Calculated properties

Within optB88-vdW, bcc iron in Im$\bar{3}$m, cubic is found to have a net magnetic moment of 2.21 μB/atom. Experiment gives Fe (Im-3m) a saturation moment per atom of 2.2 μB (bulk).

Within GGA-PBE, LiMgPdSn-type MnFeCoSi is found to have a net magnetic moment of 1.00 μB/atom. Experimentally, MnFeCoSi (F-43m) has a saturation moment per atom of 0.8825 μB (single crystal, 50 K, magnetometry).

Within GGA-PBEsol, ThCo2Sn2 in P4/nmm is found to have a net magnetic moment of 0.13 μB/atom.

Within WC, the (0001) surface of hcp Ni in P63/mmc (4.0 Å film) is found to have a net magnetic moment of 0.66 μB/atom.

A free-standing 2D crystal of CdMnBr$_2$Cl$_2$ was studied in PBE+U, where its net magnetic moment equals 0.83 μB/atom.

Within r²SCAN+rVV10, Ti$_3$Co$_3$Si$_2$Ge in P$\bar{6}$, hexagonal is found to have a net magnetic moment of 0.15 μB/atom.

The (110) surface of WCoCuAl in P4mm, tetragonal (slab thickness = 3.9 Å) was studied in GGA-PBEsol, where its net magnetic moment equals 0.21 μB/atom.

A (100)-oriented film of lithium iron arsenide (~8 Å thick) was studied in GGA-PBEsol, where its net magnetic moment equals 0.53 μB/atom.

A (001) film of NiSi (about 9 Å thick, with Fe for the outermost Ni) was studied in r²SCAN, where its net magnetic moment equals 0.18 μB/atom.

The (100) surface of CoFe in Cmmm (7.0 Å film) was studied in GGA-PBEsol, where its net magnetic moment equals 2.22 μB/atom.

Within GGA-PBEsol, the (010) surface of CoNiB in Ima2, orthorhombic (slab thickness = 7.4 Å) is found to have a net magnetic moment of 0.23 μB/atom.

The (010) surface of lithium cuprate in Immm, orthorhombic (slab thickness = 7.4 Å) was studied in WC, where its net magnetic moment equals 0.19 μB/atom.

Within DFT-LDA, the (100) surface of CaMnSi in P4/nmm, tetragonal (slab thickness = 7.8 Å) is found to have a net magnetic moment of 0.61 μB/atom.

The (001) surface of manganese sulfide in Fm$\bar{3}$m, cubic (slab thickness = 9.9 Å) was studied in DFT-LDA (remark: not the ground state), where its net magnetic moment equals 1.86 μB/atom.

Within GGA-PBEsol, Ru$_2$Co$_3$Rh in P3m1, trigonal is found to have a net magnetic moment of 0.65 μB/atom.

The (110) surface of L10 FeNi in P4/mmm (3.5 Å film) was studied in GGA-PBEsol, where its net magnetic moment equals 1.82 μB/atom.

Within RPBE, the (11$\bar{2}$0) surface of RhCo in P$\bar{6}$m2, hexagonal (slab thickness = 5.3 Å) is found to have a net magnetic moment of 1.49 μB/atom.

A free-standing 2D crystal of MnCo$_2$O$_6$ in C2/m, monoclinic (2-layer) was studied in PBE+D3(BJ), where its net magnetic moment equals 0.49 μB/atom.

CoCu2 in I4/mmm was studied in GGA-PBEsol, where its net magnetic moment equals 0.52 μB/atom.

Within GGA-PBEsol, the (110) surface of CsCl-type SiCo (slab thickness = 5.9 Å) is found to have a net magnetic moment of 0.01 μB/atom.

SrCo$_2$As$_2$ in I4/mmm, tetragonal was studied in GGA-PBE, where its net magnetic moment equals 0.21 μB/atom.

Within WC, Fe6Sn2GeSi3 in P-6m2 is found to have a net magnetic moment of 0.51 μB/atom.

Mn$_2$P$_2$As$_3$Br$_2$Cl in Cm, monoclinic was studied in GGA-PBE, where its net magnetic moment equals 0.86 μB/atom.

Within GGA-PBEsol, the (100) surface of FePtPd$_2$Ni$_2$ in C2, monoclinic (slab thickness = 4.3 Å) is found to have a net magnetic moment of 0.91 μB/atom.